Calculated properties

Formula & Symmetry & Functional & Volume [Å³ per atom] & lab value \\
\hline
HgMg₂Cs₃F₉ & P3̄m1 & DFT (r2SCAN) & 15.9 & - \\
C₉H₇IN₂O & P1̄ & r2SCAN+rVV10 & 11.4 & volume 11.91 Å³/atom (120 K, diffraction) \\
Ag₂Co₂Y₅ & P1̄ & DFT (r2SCAN) & 23.5 & - \\
Bi₆PbS₁₀ & R3̄m & r2SCAN+rVV10 & 26.1 & - \\
SnNiLa₃ & P6₃/mmc & DFT (r2SCAN) & 28.6 & - \\
C₁₄H₃₆Cd₂Cl₈N₆ & P1̄ & r2SCAN+rVV10 & 10.7 & - \\
AlLa₄Te₃ & P2/c & r2SCAN+rVV10 & 33.8 & - \\
Pt₂Pd₃Fe₄ & C2/m & DFT (r2SCAN) & 14.0 & - \\
Al₃La₂Ge & R3̄m & DFT (r2SCAN) & 22.1 & - \\
Ga₃OsSc₄ & P4/mmm & DFT (r2SCAN) & 18.1 & - \\
Rh₃Mn₂La & P6/mmm & DFT (r2SCAN) & 17.6 & - \\
GaIn₄Zn₃Ba₂ & P4̄m2 & DFT (r2SCAN) & 25.6 & - \\
TaVMo3 & Cmcm & DFT (r2SCAN) & 15.5 & - \\
PdNb₉As₇ & P6̄ & DFT (r2SCAN) & 16.9 & volume 16.84 Å³/atom (295 K, diffraction) \\
TiCr₂O₅ & C2/c & r2SCAN+U & 10.2 & - \\
SrCaOTe & P4/nmm & DFT (r2SCAN) & 25.0 & - \\
VNpTlCl₆ & P3̄1c & r2SCAN+U & 31.5 & - \\
AlIn₂Y₆ & P6̄2m & DFT (r2SCAN) & 29.0 & - \\
La5CuIn4 & P4/mmm & DFT (r2SCAN) & 29.5 & - \\
Tl₂GeCl₄ & I4/mmm & r2SCAN+rVV10 & 29.5 & - \\
Cs₂SiPo₃ & C2/m & r2SCAN+rVV10 & 45.4 & - \\
CrTl₃Na₃Br₈ & C2/m & r2SCAN+U+rVV10 & 31.4 & - \\
PtPd₈As₂ & C2/m & DFT (r2SCAN) & 15.3 & - \\
Fe2Ni2Ir & C2/m & DFT (r2SCAN) & 12.1 & - \\
La2AuAl7 & P4mm & DFT (r2SCAN) & 21.0 & - \\
Hg₂SiF₆ & P1̄ & r2SCAN+rVV10 & 14.3 & - \\
Tl₆Br₅F & C2/m & r2SCAN+rVV10 & 32.1 & - \\
ZnPaBaP₃ & P2₁/m & r2SCAN+rVV10 & 25.8 & - \\
OsYb₂NaO₆ & Pmn2₁ & DFT (r2SCAN) & 13.3 & - \\
Sc4CuAu2Ga & R-3m & DFT (r2SCAN) & 18.7 & - \\
Co₂LaGeB & I4mm & DFT (r2SCAN) & 15.3 & - \\
Bi₆AuRh & C2/m & r2SCAN+rVV10 & 30.1 & - \\